Computed values

| Crystal | Symmetry | Case | Method | Calculated Eg [eV] | experiment |
|---|---|---|---|---|---|
| AgBiSBr2 | Cmcm | on the lattice of AgBiSCl2 | DFT-HSE06 | 1.45 | - |
| SnSi2Ge2 | Cm, #8 | - | HSEsol | 0.69 | - |
| Cd5Hg2S6Se | Imm2, #44 | +2% uniaxial strain along [100] | DFT-PBEsol | 0.30 | - |
| ZrTa2C | C2/m | - | DFT-HSE06 | 0.00 | - |
| beta-Cu2HgI4 | - | +3% uniaxial strain along [001], other dimensions held | LAK | 1.01 | Cu2HgI4 (I-42m): band gap 1.96 eV (film, optical measurement) |
| RuCuP | F-43m | - | BLYP | 0.00 | - |
| AlB2P2Sb | P3m1, #156 | - | DFT (LDA) | 0.36 | - |
| Sn2GeSi5 | P-42m, #111 | +1.5% uniaxial strain along [110] | SCAN | 0.32 | - |
| Cd3Zn3SeTe5 | P3m1, #156 | +3% uniaxial strain along [0001] | DFT-HSE06 | 1.03 | - |
| TiAs2O6Cl2 | P-3, #147 | - | evGW0@r2SCAN | 6.01 | - |
| RbKTl2Br4 | P2/m | - | r2SCAN0 | 5.07 | - |
| KTaF6 | R-3m | - | CAM-B3LYP+SOC | 11.67 | - |
| CdZn3Hg2S5Se | Cm | +3.6% biaxial strain in the (001) plane | DFT (LDA) | 0.17 | - |
| TiNbGe2As2 | P4mm | - | HISS | 0.00 | - |
| alpha-NaFeO2-type SrHfN2 | - | - | DFT-HSE06 | 1.17 | - |
| Mg2Cd3S5 | R-3m, #166 | +1% biaxial strain in the (10-10) plane | DFT-PBEsol | 0.88 | - |